Simulation summary

1. Fr2PI4Br (#107): PET-MAD-S 1.6 (machine-learned potential) elastic stiffness constant C44 7.63 GPa, frequency of the highest optical mode at Γ in the computed cell 345.0 cm-1, enthalpy of mixing ΔH_mix from the I4mm end members Fr2PBr5 and Fr2PI5 -3.011 meV per atom, ν_VRH 0.285, polycrystalline longitudinal sound velocity 1.985 km/s, polycrystalline transverse sound velocity 1.089 km/s
2. BeZnSe2 (Pna21), at 1.5 GPa: MACE-MPA-0 (machine-learned potential) mean atomic volume 20.1 Å³/atom
3. In2Al5N4As3 (#8): hybrid DFT (HSE06) mean atomic volume 16.0 Å³/atom
4. NaKCd2As2 (#99): PET-OMAD-S (machine-learned potential) compression modulus 28 GPa
5. Al2B3N5 (#160): hybrid DFT (HSE06) computed min. direct gap 5.153 eV
6. LaTi2InC (#123): DFT (r2SCAN) magnetic moment 0.34 Bohr magnetons per atom
7. ZrPdSn (#216): r²SCAN+rVV10 mean atomic volume 21.3 Å³/atom; vs measured: volume = 21.05 Å³/atom (diffraction)
8. Ti2Pt2GeSi (#115): DFT (r2SCAN) formation enthalpy -1.03 eV atom⁻¹